{"compound": "scheelite-type LuVO4", "method": "DD-r2SCANH with spin-orbit coupling", "calculated band gap [eV]": 4.8, "measured": "LuVO4 (I41/amd): band gap = 3.76 eV (optical absorption)"}
{"compound": "Ba2InSbTe5", "space_group": "Pnma", "method": "r2SCANh", "calculated band gap [eV]": 1.4}
{"compound": "Y2Mn2O7", "space_group": "Fd-3m", "method": "r2SCAN meta-GGA", "calculated band gap [eV]": 1.8}
{"compound": "ordered Cd0.75Zn0.25O", "space_group": "Pmn21", "method": "HSE06 hybrid DFT", "calculated band gap [eV]": 1.3, "measured": "Cd0.75Zn0.25O (alloy, Fm-3m): optical gap = 2.8 eV"}
{"compound": "NiMnP2O7", "space_group": "C2", "method": "HSE06 hybrid DFT", "calculated band gap [eV]": 4.7}
{"compound": "Sm2OSe2", "space_group": "P21/c", "method": "r2SCAN+rVV10", "remark": "4f levels left out", "calculated band gap [eV]": 2.4}
{"compound": "rutile TiO2", "method": "r2SCANh", "calculated band gap [eV]": 3.1, "measured": "band gap = 3.1 eV (rutile)"}
{"compound": "BaSrLa4O8", "space_group": "Pmc21", "method": "HSE06 hybrid DFT", "calculated band gap [eV]": 4.7}
{"compound": "Ca3Cu12CdSn16O48", "space_group": "Fm-3", "method": "HSE06 hybrid DFT", "calculated band gap [eV]": 3.1}
{"compound": "LiCuSe2", "space_group": "Pnnm", "method": "HSE06 hybrid DFT", "calculated band gap [eV]": 0.4}
{"compound": "BaSn2O3", "space_group": "C2/c", "method": "HSE06 hybrid DFT", "calculated band gap [eV]": 1.7}
{"compound": "Ti6BN3", "space_group": "P21/m", "method": "r2SCAN meta-GGA", "calculated band gap [eV]": 0.0}
{"compound": "Gd3Si2O8Br", "space_group": "Ima2", "method": "HSE06 hybrid DFT", "calculated band gap [eV]": 5.7}
{"compound": "La16Bi15InO48", "space_group": "R3", "method": "B3LYP", "calculated band gap [eV]": 4.3}
{"compound": "SrSc2O4", "space_group": "Pnma", "method": "DD-r2SCANH with spin-orbit coupling", "calculated band gap [eV]": 6.2}
{"compound": "MgZn2Se3", "space_group": "Imm2", "method": "HSE06 hybrid DFT", "calculated band gap [eV]": 2.8}
{"compound": "Nb2W3Mo4", "space_group": "I4/mmm", "method": "r2SCAN meta-GGA", "calculated band gap [eV]": 0.0}
{"compound": "BaCu3S3", "space_group": "Pm-3n", "method": "HSE06 hybrid DFT", "calculated band gap [eV]": 0.0}
{"compound": "Cd6SiTe8", "space_group": "F-43m", "method": "r2SCAN+rVV10", "calculated band gap [eV]": 0.5}
{"compound": "Na5PS4F2", "space_group": "Amm2", "method": "r2SCAN+rVV10", "calculated band gap [eV]": 2.9}
{"compound": "ScIn(PO4)2", "space_group": "C2/m", "method": "HSE06 hybrid DFT", "calculated band gap [eV]": 5.6}
{"compound": "Ba2U2O7", "space_group": "Imma", "method": "HSE06 hybrid DFT", "calculated band gap [eV]": 3.5}
{"compound": "CrZr7(P2O7)8", "space_group": "P-1", "method": "DFT (PBEsol)", "calculated band gap [eV]": 0.1}
{"compound": "La8Ti8Sb7PO48", "space_group": "P312", "method": "HSE06 hybrid DFT", "calculated band gap [eV]": 4.6}